Calculated properties

Compound & Symmetry & Case & measured & Functional & Remark & Result \\
\hline
CaZrSb2 & R-3m & (11-20) surface, 8.4 Å film & - & PBE+rVV10L & - & electron affinity (EA) 3.99 eV \\
AgAl₂Ni(112̄0) slab & R3m & thickness t = 5.7 Å & - & DFT-r2SCAN & - & WF 4.39 eV \\
NaSb3F10 & P63 & - & a = 8.285, c = 7.6 Å (X-ray diffraction) & DFT-PBE & - & a 8.405 angstrom; lattice parameter c 8.112 angstrom \\
Bi₂BrClO₂ & Imma & 2D slab, number of layers: 1 & - & r2SCAN+D3(BJ) & - & E_form -1.38 eV/atom \\
GaO₃Sc & Cm & - & - & SevenNet-l3i5 (machine-learned potential) & - & E_form -2.61 eV/atom \\
AlCuNi & Imm2 & - & - & DFT-PBE & - & volume 12.2 Å³ per atom \\
Si₄TaTi(110) slab & F222 & thickness t = 6.2 Å & - & DFT-PBE & - & electronic DOS in a window of about ±0.2 eV centered on the Fermi energy 0.641 states/eV per atom \\
NiSb₂Sn & R3m & - & - & DFT-PBE & - & electronic DOS in a window of about ±0.2 eV centered on the Fermi energy 0.692 states/eV per atom; ⟨v_F⟩ 5.082 10⁵ m/s; Hill shear modulus 7.88 GPa; Young's modulus (Voigt–Reuss–Hill average) 22.47 GPa; elastic constant C11 67.19 GPa; elastic constant C12 49.00 GPa \\
Ag₂BaS₄Sn(010) slab & I222 & thickness t = 7.1 Å & - & DFT (LDA) & doubtful: it includes the strain energy of another functional's geometry & surface energy γ 0.37 J/m^2 \\
O₈SiTiZr₂ & I4̄m2 & substitutional Bi impurity at the Ti site, site fraction 1/4 & - & DFT-PBEsol & - & net μ_spin per cell 1 Bohr magnetons; maximum local spin moment 0.303 Bohr magnetons \\
YFe2Si2 & I4/mmm & (100) surface, 3.9 Å film & - & DFT-PBEsol & doubtful & surface energy γ 2.41 J/m^2 \\
Br₂Cd₃Cl₂F₂ & Fmmm & - & - & PBE+D3 & - & computed band-gap energy 2.21 eV \\
zinc-blende BeSe & F-43m & - & - & DFT-PBEsol & - & electron effective mass 0.34 m0 \\
CoNiSi(010) slab & Pnma & thickness t = 5.5 Å & - & DFT-PBE & doubtful: it includes the strain energy of another functional's geometry & surface energy γ 2.28 J/m^2 \\
WC-type molybdenum phosphide(112̄0) slab & - & thickness t = 11.3 Å & - & DFT (LDA) & doubtful: it includes the strain energy of another functional's geometry & surface energy γ 2.90 J/m^2 \\
PtPdSi & P-62m & (10-10) surface, 11.2 Å film & - & DFT-PBE & - & surface energy γ 1.52 J/m^2 \\
chalcopyrite copper aluminum disulfide(110) slab & I4̄2d & thickness t = 9.4 Å & - & DFT-PBE & - & surface energy γ 0.49 J/m^2 \\
Pt₂SSe₂Te & P3m1 & - & - & optB88-vdW & - & electronic DOS in a window of about ±0.4 eV centered on the Fermi energy 0.255 states/eV per atom \\
Ge₆Pb₅Si₈Sn & Pm & - & - & PET-MAD-S 1.6 (machine-learned potential) & - & K_0 57 GPa \\
VMoW2O10 & Cm & - & - & SCAN & - & electronic DOS in a window of about ±0.4 eV centered on the Fermi energy 0.208 states/eV per atom; spin polarisation near the Fermi level 42.99 %; maximum local spin moment 1.286 Bohr magnetons \\
GeSi₂Sn₃(010) slab & Imm2 & 6.5 Å thick hydrogen-passivated film & - & DFT-PBE & - & centre-to-centre vertical distance between the film's highest and lowest atoms other than hydrogen 4.288 angstrom; minimum interatomic distance excluding H atoms 2.497 angstrom \\
TaTiW₂ & P3̄m1 & - & - & SevenNet-0 (machine-learned potential) & - & K_0 226 GPa \\
wurtzite boron phosphide(101̄0) slab & P6₃mc & thickness t = 11.0 Å & BP (F-43m): smallest direct gap 4.25 eV (film, photo- and electroreflectance) & DFT-r2SCAN & - & computed direct band gap 1.723 eV \\
MgSSeZn & P3m1 & neutral Mg self-interstitial, 36-atom cell, chemical potentials of the pure elements & - & PET-OMat-S (machine-learned potential) & - & defect formation enthalpy ΔH_f 0.99 eV \\